DFT results

## Ga4PAs3 in Amm2, -1.5% biaxial strain in the (001) plane
r2SCAN results
electron effective mass: 0.09 m0
experiment: GaP0.25As0.75 (alloy, F-43m): electron mass = 0.15 m_e (5.7e+18 carriers per cm³, 300 K, n-type, reflectivity and Faraday rotation)

## rutile hafnium oxide
PET-OMat-S (machine-learned potential) results
remark: without LO-TO splitting
highest phonon wavenumber at q = 0 (without LO–TO splitting): 774 cm-1
experiment: HfO2 (P21/c): highest zone-centre phonon = 773 cm⁻¹ (Raman scattering)

## Ge3Mg2O8 in P63mc, no. 186
rigid-ion Morse (force field) results
remark: without LO-TO splitting
highest phonon wavenumber at q = 0 (without LO–TO splitting): 915 cm-1

## ordered Sn0.5Si0.5O2 in Cmmm, no. 65, -2% biaxial strain in the (001) plane
PBEsol results
lowest zone-center optical phonon frequency (negative if imaginary): 120.6 cm-1
one-third of the trace of the high-frequency dielectric tensor: 4.009